Computed values

Sn3Sb (Pmmm) by PBEsol -> cell volume per atom 28 Å³ per atom
ZrTi2N3 (P-3m1) by r²SCAN -> cell volume per atom 10 Å³ per atom
HfWTe8 (P422) by MACE-MPA-0 (machine-learned potential) -> cell volume per atom 30 Å³ per atom
cubic Laves phase NbCr2, +1% equibiaxial strain in (001) by SevenNet-l3i5 (machine-learned potential) -> cell volume per atom 14 Å³ per atom [measured: unstrained NbCr2 (Fd-3m): volume = 14.13 Å³/atom (diffraction)]
InNbO4 (P21/c) by PBE -> cell volume per atom 12 Å³ per atom [measured: InNbO4 (P2/c): volume = 11.96 Å³/atom (diffraction)]
AgCdInSb2 (Cmc21), +1% equibiaxial strain in (001) by PBE -> cell volume per atom 27 Å³ per atom
BaSrTi2O6 (Fm-3m), -3% biaxial strain in the (111) plane by PBEsol -> cell volume per atom 12 Å³ per atom
Ag3LiS2 (Ibam), uniaxial [100] strain of -0.75% by vdW-DF -> cell volume per atom 24 Å³ per atom